Computed values

| Crystal | Symmetry | Method | Remark | Result | lab value |
|---|---|---|---|---|---|
| green phase BaCuHo2O5 | - | r2SCAN | - | lattice parameter a 12.100 Å; length of lattice vector b 5.634 Å; c lattice constant 7.106 Å | a = 12.182, b = 5.663, c = 7.134 Å (diffraction, on the paper's own axes) |
| orthorhombic Ba3P4S16Tb2 | Pbcn | r2SCAN | - | lattice parameter a 19.291 Å; length of lattice vector b 10.359 Å; c lattice constant 12.725 Å | a = 19.113, b = 10.261, c = 12.616 Å (293 K, diffraction, on the paper's own axes) |
| tetragonal Ag5CsTe3 | P42/mnm | rev-vdW-DF2 | - | lattice parameter a 14.636 Å; c lattice constant 4.561 Å | a = 14.67, c = 4.6 Å |
| hemimorphite (Zn4Si2O7(OH)2·H2O) | - | r2SCAN+D4 | - | lattice parameter a 8.393 Å; length of lattice vector b 10.701 Å; c lattice constant 5.067 Å | a = 8.367, b = 10.73, c = 5.115 Å (diffraction, on the paper's own axes) |
| tetragonal HLiO | P4/nmm | PBE | - | lattice parameter a 3.569 Å; c lattice constant 4.600 Å | a = 3.549, c = 4.334 Å (tetragonal, single crystal, single-crystal neutron diffraction) |
| monoclinic NaNiO2 | - | vdW-DF-cx | - | lattice parameter a 5.389 Å; length of lattice vector b 2.837 Å; c lattice constant 5.552 Å; unit-cell angle β 110.86 deg | a = 5.321, b = 2.844, c = 5.582 Å (powder diffraction, on the paper's own axes) |
| orthorhombic GeTe4Zr | Cmc21 | revPBE | it relaxed far from the starting structure | lattice parameter a 4.059 Å; length of lattice vector b 23.539 Å; c lattice constant 11.245 Å | a = 3.979, b = 15.93, c = 10.996 Å (150 K, diffraction, on the paper's own axes) |
| Ca2Mg5Si8O22(OH)2 | C2/m | PBE0 | - | lattice parameter a 9.901 Å; length of lattice vector b 18.061 Å; c lattice constant 5.288 Å; unit-cell angle β 104.44 deg | - |
| CsSCN | Pnma | LAK | - | lattice parameter a 8.001 Å; length of lattice vector b 6.255 Å; c lattice constant 8.357 Å | a = 7.978, b = 6.332, c = 8.332 Å (diffraction, on the paper's own axes) |
| CsLaP4O12 | P21 | r2SCAN | - | lattice parameter a 7.262 Å; length of lattice vector b 9.340 Å; c lattice constant 8.883 Å; unit-cell angle β 99.41 deg | - |
| antifluorite Be2C | - | LDA | - | lattice parameter a 4.268 Å | a = 4.34 Å (CaF2 type) |
| zircon (O4SiZr) | - | PBE0 | - | lattice parameter a 6.613 Å; c lattice constant 5.970 Å | a = 6.604, c = 5.98 Å (zircon, natural, 1.2 wt% HfO2) |
| monoclinic O12Rb2Se4Zn3 | P21/c | PBEsol | - | lattice parameter a 14.154 Å; length of lattice vector b 7.005 Å; c lattice constant 14.880 Å; unit-cell angle β 94.44 deg | - |
| alpha-BeH2 | Ibam | PBEsol | - | lattice parameter a 3.999 Å; length of lattice vector b 8.760 Å; c lattice constant 7.536 Å | a = 4.16, b = 9.082, c = 7.707 Å (diffraction, on the paper's own axes) |
| tetragonal Cs2Hg6S7 | P42nm | vdW-DF2 | - | lattice parameter a 14.735 Å; c lattice constant 4.368 Å | a = 14.063, c = 4.189 Å (tetragonal, 215 K) |
| rhombohedral CsGeI3 | - | B3LYP | it relaxed far from the starting structure | lattice parameter a 8.666 Å; c lattice constant 11.752 Å | a = 8.358, c = 10.61 Å (293 K, diffraction) |
| orthorhombic ClOTi | Pmmn | vdW-DF3-opt2 | - | lattice parameter a 3.229 Å; length of lattice vector b 3.992 Å; c lattice constant 7.442 Å | a = 3.361, b = 3.786, c = 8.045 Å (diffraction, on the paper's own axes) |
| Ti5Si3 | P63/mcm | PBEsol | - | lattice parameter a 7.406 Å; c lattice constant 5.067 Å | a = 7.448, c = 5.114 Å (hexagonal) |
| rutile O2Ti | - | r2SCAN | - | lattice parameter a 4.597 Å; c lattice constant 2.953 Å | a = 4.594, c = 2.959 Å (rutile) |
| half-Heusler BiLaPd | - | BLYP | - | lattice parameter a 7.103 Å | a = 6.82 Å |
| monoclinic KS8Sb5 | Pc | HSE06+D3 | - | lattice parameter a 8.000 Å; length of lattice vector b 19.044 Å; c lattice constant 11.711 Å; unit-cell angle β 130.83 deg | - |
| 1T-Se2Ti | P-3m1 | optB86b-vdW | - | lattice parameter a 3.516 Å; c lattice constant 6.011 Å | a = 3.542, c = 6.015 Å (1T) |
| orthorhombic GdS3Sc | Pnma | LAK | - | lattice parameter a 7.089 Å; length of lattice vector b 9.643 Å; c lattice constant 6.507 Å | a = 7.036, b = 9.457, c = 6.383 Å (diffraction, on the paper's own axes) |
| orthorhombic Bi2I4O13 | P212121 | vdW-DF2 | - | lattice parameter a 5.923 Å; length of lattice vector b 12.742 Å; c lattice constant 17.431 Å | a = 5.683, b = 12.394, c = 16.849 Å (163 K, diffraction, on the paper's own axes) |